Computed values

With RS-DDH, we obtain for C26H16Te2 [P2/c] a calculated smallest direct gap of 3.799 eV.

With hybrid DFT (HSE06), we obtain for Ag2ZnBr4 [Aem2] (on the lattice of Ag2ZnCl4) a calculated smallest direct gap of 2.460 eV.

Calculations on CsZn2I5 [C2] with HSE12+SOC yield a calculated smallest direct gap of 4.170 eV, a hole mass (harmonic mean over directions) of 0.888 m_e, a shear modulus (Hill average) of 3.14 GPa, a Young's modulus (Hill average) of 8.00 GPa, a Poisson's ratio (Hill average) of 0.274 and a longitudinal speed of sound in a polycrystal of 1.555 km/s.

With hybrid DFT (HSE06), we obtain for Bi2Ge2Se7 [C2/m] a calculated smallest direct gap of 0.663 eV.

Calculations on trigonal MgGa$_{2}$SnO$_{6}$ [P$\bar{3}$m1, trigonal] with HSE06+D3 yield a calculated smallest direct gap of 2.132 eV and a median energy of the optical transitions of 11.74 eV.

With DSH, we obtain for tetragonal Rb$_{4}$HfS$_{4}$ [I$\bar{4}$2m, tetragonal] (pressurized to 2 GPa) a calculated smallest direct gap of 5.198 eV.

Calculations on trigonal thallium nitrite [P3$_{1}$21, trigonal] (+1.2% isotropic strain within the (0001) plane) with hybrid DFT (HSE06) yield a calculated smallest direct gap of 3.320 eV, an energy relative to the unstrained cell of 0.098 meV/atom and a mean in-plane stress, positive in tension of 0.306 GPa.

With DD-RSH-CAM, we obtain for rhombohedral ZnTlN$_{3}$O$_{6}$ [R3, rhombohedral] a calculated smallest direct gap of 5.958 eV.

With DFT-PBEsol, we obtain for PbHg4S2Se3 [Imm2] (remark: doubtful: the gap is so narrow that the bands may be crossed or inverted) a calculated smallest direct gap of 0.030 eV.

With hybrid DFT (HSE06), we obtain for rhombohedral Ba$_{3}$Y$_{4}$O$_{9}$ [R3, rhombohedral] (-1% isotropic strain within the (10$\bar{1}$0) plane) a calculated smallest direct gap of 4.973 eV. Experiment gives unstrained Ba3Y4O9 (R3) a band gap of 5.59 eV (powder, diffuse reflectance).

Calculations on trigonal TlSnSbBr$_{6}$ [P312, trigonal] (in the TlGeSbBr$_{6}$ lattice) with HSE12s yield a calculated smallest direct gap of 2.448 eV.

With r2SCAN0, we obtain for monoclinic Ge$_{2}$Se$_{5}$ [C2/m, monoclinic] a calculated smallest direct gap of 2.423 eV.